ZnO in F-43m (+1.12% shear strain between [001] and [110]) was studied in PBEsol (remark: without LO-TO splitting), where its ω_max(Γ) equals 386 cm⁻¹. Experiment gives ZnO (P63mc) a highest zone-centre phonon of 552 cm⁻¹ (the silent B1 mode, at 10 K, by inelastic neutron scattering, on a single crystal).
Sr3Ga2SnSi in Imm2 (+0.75% shear strain between [001] and [100]) was studied in PET-OMAD-S (machine-learned potential) (remark: without LO-TO splitting), where its ω_max(Γ) equals 277 cm⁻¹.
Within rVV10, MoTaSe4 in P-6m2 (on the lattice of MoVSe4) (remark: without LO-TO splitting) is found to have an ω_max(Γ) of 325 cm⁻¹.
Within HSE06, Mo2Ru3Ni in P-6m2 (remark: without LO-TO splitting) is found to have an ω_max(Γ) of 292 cm⁻¹.
Within r²SCAN, Ba2Au4ZnGaIn2 in C222 (remark: without LO-TO splitting) is found to have an ω_max(Γ) of 152 cm⁻¹.
BaHgSe2 in Amm2 (+1% uniaxial strain along [100]) was studied in r²SCAN (remark: without LO-TO splitting), where its ω_max(Γ) equals 237 cm⁻¹.
Cu2In3 in P-3m1 was studied in r²SCAN (remark: without LO-TO splitting), where its ω_max(Γ) equals 168 cm⁻¹.
Al2InP3 in P6322 (-1.2% biaxial strain in the (10-10) plane) was studied in PET-OMAD-S (machine-learned potential) (remark: without LO-TO splitting), where its ω_max(Γ) equals 355 cm⁻¹.
Within PET-OMAD-S (machine-learned potential), Zr2PtRuSi2 in Pmn21 (remark: without LO-TO splitting) is found to have an ω_max(Γ) of 386 cm⁻¹.
Within PBEsol, Au5GaSb in P4/mmm (remark: without LO-TO splitting) is found to have an ω_max(Γ) of 190 cm⁻¹.
Ti2PtPd3 in Pmm2 was studied in r²SCAN (remark: doubtful: it relaxed to a cell whose proportions differ from the given one's by over 8%; without LO-TO splitting), where its ω_max(Γ) equals 245 cm⁻¹.
MgRh2NiC in P4/mmm (-0.8% biaxial strain in the (110) plane) was studied in r²SCAN (remark: without LO-TO splitting), where its ω_max(Γ) equals 565 cm⁻¹.
Within r²SCAN, chalcopyrite AgGaS2 in I-42d (remark: without LO-TO splitting) is found to have an ω_max(Γ) of 359 cm⁻¹. Experimentally, AgGaS2 (I-42d) has a highest zone-centre phonon of 368 cm⁻¹ (a transverse E mode).
Within HSE06, TaWMo2 in Cmmm (remark: without LO-TO splitting) is found to have an ω_max(Γ) of 243 cm⁻¹.
Within HSE06+D3, SnH4 in C2/c (remark: without LO-TO splitting) is found to have an ω_max(Γ) of 1955 cm⁻¹.
BaSrCuO2Se in I4/mmm was studied in HSEsol (remark: without LO-TO splitting), where its ω_max(Γ) equals 498 cm⁻¹.